Calculated properties

1. ScO in R3̄m, Ta-on-Sc substitution (6-fold site), 12.5% Ta: DFT-r2SCAN unit-cell parameter a 3.308 Å, c lattice constant 17.89 Å, average distance from the impurity site to the 6 nearest atoms 2.081 Å, change in average atomic volume -0.651 %
2. cubic antiperovskite Ca₃GeO in Pm3̄m: DFT-HSE06 unit-cell parameter a 4.717 Å [experiment: a = 4.728 Å (diffraction)]
3. HfPtSe2Te2, sheet: DFT-r2SCAN unit-cell parameter a 3.850 Å, lattice constant b 6.466 Å, z_max − z_min of the atomic positions 3.372 Å
4. MgGa₂ in I4/mmm, Zn-on-Mg substitution, 1 in 9: DFT-r2SCAN unit-cell parameter a 3.011 Å, c lattice constant 11.99 Å, average distance from the impurity site to the 12 nearest atoms 2.933 Å, change in average atomic volume -1.110 %